Calculated properties

PET-OMat-S (machine-learned potential) predicts that HfV2WO10 (P4) has a cell volume per atom of 14.0 Å³/atom. DFT (PBEsol) predicts that In2Ga2P3As (Cmm2) (remark: doubtful: differences from other cells or methods may come from unequal k-meshes, smearings or other settings) has a direction-averaged CLTE at 300 K of 4.677 ppm/K and a Grüneisen parameter at 300 K of 0.619. r2SCAN-L gives ScRhAgAu (Pmmm) a N(E) within ~0.2 eV of EF of 0.139 states/eV per atom. r2SCAN meta-GGA predicts that HfNbTa2C4 (P2/m) has an electron-phonon coupling constant λ of 0.782 and an electron MFP at 300 K of 4.191 nm. r2SCAN meta-GGA gives CoPtCu10 (C2/m) a lattice parameter a of 7.319 Å, a length of lattice vector b of 7.239 Å, a lattice constant c of 5.676 Å, a mass per unit volume of 10.37 g cm⁻³, a mean NN distance of 2.523 Å and an angle between the a and c axes of the conventional cell of 108.7 deg. MACE-MPA-0 (machine-learned potential) gives MoCr7 (I4/mmm) (-2% biaxial strain in the (001) plane) a cell volume per atom of 12.1 Å³/atom. r2SCAN meta-GGA predicts that BaCaLi2P2 (P-3m1) has a computed smallest valence-to-conduction band gap at the same k-point of 1.369 eV. DFT (PBEsol) predicts that Zr2CuSn (P4/mmm) has an elastic stiffness coefficient c13 of 107.5 GPa, an elastic stiffness coefficient c33 of 162.9 GPa, an elastic stiffness coefficient c44 of 86.31 GPa, an unscreened plasma energy averaged over polarisation directions of 4.613 eV, an in-plane Drude plasma frequency of 4.912 eV and an intraband plasma energy for polarisation parallel to the c axis of 3.948 eV. HSE06 hybrid DFT predicts that HfRuTe (F-43m) has a computed smallest valence-to-conduction band gap at the same k-point of 0.787 eV. HSE06 hybrid DFT predicts that TiPd4 (I4/m) has a cell volume per atom of 14.9 Å³/atom. r2SCAN meta-GGA predicts that Sn3Si7 (I-4m2) has a lattice parameter a of 4.060 Å, a lattice constant c of 29.15 Å, a mass per unit volume of 3.821 g cm⁻³, a mean NN distance of 2.471 Å, a minimum distance from Sn to its nearest neighbors of 2.561 Å and a largest Sn–ligand distance in the first coordination shell of 2.740 Å. r2SCAN meta-GGA predicts that AgCa2GaSe4 (I-42m) (remark: without LO-TO splitting) has a highest optical phonon frequency at Γ of 229 cm^-1. r2SCAN meta-GGA gives Sc2InN3 (P-3m1) ((0001) in-plane biaxial strain of -2.4%) a strain perpendicular to the (0001) plane of 1.189 %. r2SCAN meta-GGA predicts that ScSbSe (I4/mmm) has a cell volume per atom of 23.1 Å³/atom. DFT-LDA predicts that TiSeTe (P-3m1) has a N(E) within ~0.2 eV of EF of 0.492 states/eV per atom. r2SCAN meta-GGA predicts that Zn6S5O (Pm) has a computed E_gap of 1.43 eV. DFT (PBEsol) gives YInGa2N4 (I-4) a static dielectric constant ε0 of 12.5. PET-OMAD-S (machine-learned potential) predicts that Ta2AlC MAX phase (P63/mmc) (+2.4% biaxial strain in the (10-10) plane, other dimensions held) has a lowest ω_opt(Γ) (< 0 if imaginary) of 53.17 cm^-1. r2SCAN+D3(BJ)-ATM predicts that AgCd2InSe4 (Cm) (remark: doubtful: the gap is so narrow that the bands may be inverted) has a hole effective mass (harmonic mean over directions) of 0.155 mₑ. HSE06 hybrid DFT gives K2Na2SnO4 (C2/m) a computed E_gap of 2.72 eV. Experiment gives unstrained MnGa2S4 (I-4) a band gap of 3.47 eV (single crystal, in the basal plane, spectroscopic ellipsometry). DFT (PBEsol) gives MnGa2S4 (I-4) (+3% biaxial strain in the (001) plane, other dimensions held) a computed E_gap of 1.04 eV. r2SCAN+SOC gives CsAuF6 (R-3m) (-0.5% biaxial strain in the (0001) plane) a cell volume per atom of 18.4 Å³/atom. MACE-MPA-0 (machine-learned potential) predicts that PrScSi (I4/mmm) has a cell volume per atom of 24.8 Å³/atom. Experiment gives unstrained Fe3Ge (Pm-3m) an ordered moment of 2.2 μB (for Fe, by magnetisation measurements). DFT (PBEsol) predicts that D03 Fe3Ge ((110) in-plane biaxial strain of +1%) has a N(E) within ~0.2 eV of EF of 0.768 states/eV per atom, a mean Fermi velocity ⟨vF⟩ of 2.741 10⁵ m/s, a degree of spin polarisation around EF of -19.96 %, a largest on-site spin moment of 2.574 μB, an E_strained − E_unstrained of 2.945 meV/atom and an avg. in-plane stress (+ = tension) of 3.946 GPa. DFT (PBEsol) predicts that V9Ti2Re (Cmmm) ((010) in-plane biaxial strain of +3%) has a lowest ω_opt(Γ) (< 0 if imaginary) of 121.7 cm^-1. r2SCAN0 gives CsNa2P (Pmmn) a computed E_gap of 1.82 eV. LDA (VWN) gives Hf3S2Se3Te (P3m1) a N(E) within ~0.2 eV of EF of 0.188 states/eV per atom. SevenNet-0 (machine-learned potential) gives TiNbNi (Ima2) an incompressibility of 178 GPa. DFT (PBEsol) predicts that CdHg2Zn2S5 (R3m) (remark: doubtful: the gap is so narrow that the bands may be inverted) has an average electron effective mass of 0.06 mₑ. PET-OMat-S (machine-learned potential) gives NaSbTe2 (R-3m) a cell volume per atom of 32.4 Å³/atom. SevenNet-l3i5 (machine-learned potential) gives FeCo2In3Ga (C2/m) an incompressibility of 97 GPa. DFT-LDA predicts that PtSBr2 (P21/m) ((100) in-plane biaxial strain of +1%) has a cell volume per atom of 22.6 Å³/atom.